PET-OMat-S (machine-learned potential) predicts that Hf$_{3}$NbCN$_{3}$ (I4mm) has an E$_{form}$ of -1.46 eV/atom. HSE predicts that AlTiZnGa (Pmmm) has a computed bandgap energy of 0.00 eV. GGA-PBEsol predicts that Nb2VW (Fm-3m) has a near-Fermi-level density of states (DOS, window half-width ≈ 0.2 eV) of 1.232 states/eV per atom and an average electron speed at the Fermi level of 5.137 10⁵ m/s. GGA-PBEsol gives Ba$_{2}$ZnGa (P4/mmm) a near-Fermi-level density of states (DOS, window half-width ≈ 0.2 eV) of 0.699 states/eV per atom, an average electron speed at the Fermi level of 4.487 10⁵ m/s, a Hill-averaged shear modulus G$_{H}$ of 18.37 GPa, a Hill-averaged Young's modulus of 44.80 GPa, an elastic stiffness coefficient c$_{11}$ of 54.75 GPa and an elastic stiffness coefficient c$_{12}$ of 7.36 GPa. r²SCAN predicts that Cs$_{2}$Na$_{2}$SIBr (I4mm) (remark: without LO-TO splitting) has a maximum zone-center phonon frequency (no LO-TO splitting) of 307 cm-1. r²SCAN predicts that Ge2Sn4SiC (Amm2) has a V/N of 25.1 A^3/atom. GGA-PBEsol gives VW2NbSi4 (Pmm2) (remark: doubtful: it relaxed to a cell whose proportions differ from the given one's by over 8%) a computed bandgap energy of 0.00 eV. MS0 gives Ge$_{3}$Pb$_{3}$C$_{2}$ (Cm) (remark: doubtful: it includes the strain energy of another functional's geometry) an E$_{form}$ of 0.76 eV/atom. GAM gives NaSr$_{2}$InI$_{4}$Br$_{2}$ (P1) a m$_{e}$* of 0.91 m0. PBEsol+SOC predicts that MnCN$_{2}$ (P$\bar{6}$m2) (remark: doubtful: the gap is so narrow that the bands may be inverted) has a directional harmonic mean hole mass ⟨1/m$_{h}$*⟩⁻¹ of 0.838 m0. HISS predicts that CuHg$_{2}$GaSe$_{2}$S$_{2}$ (P1) has a V/N of 23.3 A^3/atom. DFT-LDA gives orthorhombic InS (Pnnm) an E$_{form}$ of -0.63 eV/atom. In experiments on it, the formation enthalpy is -32 kcal/mol (298 K). r²SCAN gives CoBiS (Pmn2$_{1}$) (+2.25% (010) biaxial strain) (remark: without LO-TO splitting) a maximum zone-center phonon frequency (no LO-TO splitting) of 305 cm-1. r²SCAN gives Cu$_{2}$GaBTe$_{4}$ (I$\bar{4}$) (uniaxially strained by -1% along [100]) (remark: without LO-TO splitting) a maximum zone-center phonon frequency (no LO-TO splitting) of 483 cm-1. GGA-PBEsol predicts that Ti$_{4}$MoAl$_{3}$ (P4/mmm) has an E$_{form}$ of -0.33 eV/atom. PET-OMat-S (machine-learned potential) predicts that LuIr (P6$_{3}$/mmc) has a V/N of 21.9 A^3/atom. Experiment gives LuIr (Pm-3m) a volume of 18.46 Å³/atom (diffraction). GGA-PBEsol predicts that Ba3SrZn4In4 (Pm) has an E$_{form}$ of -0.35 eV/atom. PET-OMat-S (machine-learned potential) gives Ag$_{2}$CdGeS$_{4}$ (I$\bar{4}$2m) (uniaxially strained by +1% along [100]) a V/N of 23.6 A^3/atom. PET-OMat-S (machine-learned potential) predicts that Pb2IrRhN2 (Pmmm) (remark: without LO-TO splitting) has a maximum zone-center phonon frequency (no LO-TO splitting) of 837 cm-1. r²SCAN gives NbCuAl (P4/nmm) a density of 6.623 g/cm³, a ⟨d$_{NN}$⟩ of 2.633 Å, a cell parameter a of 3.287 Å, a c-axis lattice parameter of 8.513 Å and an average distance from the Nb site to its 14 nearest neighbors of 2.947 Å. r²SCAN gives Ca2Cu2PAs (P-6m2) (+1.6% uniaxial strain along [1-100]) a V/N of 19.2 A^3/atom. DSH predicts that Cs$_{4}$AuI$_{2}$Cl (P2/m) has a computed bandgap energy of 5.07 eV. HSE gives Mg3BN3 (P63/mmc) (+1.5% biaxial strain in the (0001) plane, other dimensions held) a computed bandgap energy of 2.46 eV. r²SCAN gives TiRu$_{2}$Ge (Fm$\bar{3}$m) (shear strain of +5.4% between the [110] and [001] directions) a min. optical phonon freq. at Γ (imag. as negative) of 181.6 cm-1.